Calculated properties

| Compound | Symmetry | Case | Theory | Remark | Result | experiment |
|---|---|---|---|---|---|---|
| As1 B1 Si2 | #122 | under biaxial strain of +1.5% in the (001) plane | B3PW91 | - | calculated smallest direct gap 1.085 eV; energy relative to the unstrained cell 5.116 meV/atom; mean in-plane stress, positive in tension 3.380 GPa | - |
| Cu1 Mg1 Ti1 Zn1 | #216 | - | vdW-DF3-opt1 | - | formation energy -0.1 eV per atom | - |
| B1 Si2 Ti6 | #189 | - | OFR2 | - | volume 14 Å³ per atom | volume = 14.86 Å³/atom (diffraction) |
| Cd1 Sc3 Zn2 | #123 | in the unit cell of Sc3Zn2In | r2SCAN meta-GGA | - | resistivity times mean free path, ρλ (along c) 13.67 10⁻¹⁶ Ω m² | - |
| BaSrZnMoO6 | F-43m | - | r2SCAN meta-GGA | without LO-TO splitting | highest zone-center phonon 807 cm⁻¹ | - |
| Ni2 Ru1 W1 | #123 | - | PET-OMat-S (machine-learned potential) | - | elastic Debye temperature 409.9 K | - |
| Al1 As1 Ga6 Sb6 | #44 | - | r2SCAN meta-GGA | without LO-TO splitting | highest zone-center phonon 326 cm⁻¹ | - |
| BaLu2S4 | Fd-3m | - | r2SCAN meta-GGA | - | electron effective mass 0.52 electron masses | - |
| Al3 Ge1 Ru4 | #47 | - | HSE06 hybrid DFT | - | elastic Debye temperature 531.4 K | - |
| IrPd | P-6m2 | - | DFT (PBEsol) | - | density of states within about 0.2 eV of the Fermi level 1.689 states/eV per atom; mean Fermi velocity 2.979 10⁵ m/s; shear modulus (Hill average) 87.53 GPa; Young's modulus (Hill average) 238.8 GPa; elastic constant C11 461.2 GPa; elastic constant C12 230.9 GPa | - |
| Hg3 S2 Te2 Zn1 | #25 | - | DFT (PBEsol) | - | formation energy -0.2 eV per atom | - |
| Au | Fm-3m | +1.5% biaxial strain in the (111) plane | r2SCAN meta-GGA | - | lattice constant a 4.134 Å; density 18.53 g/cm³; mean distance to the nearest neighbour 2.887 Å; shortest distance from Au to its first shell of neighbours 2.887 Å; longest distance from Au to its first shell of neighbours 2.959 Å | unstrained Au (fc cubic, Fm-3m): density = 19.3 g/cm³ (293 K); unstrained Au (fcc, Fm-3m): a = 4.079 Å (298 K, X-ray diffraction) |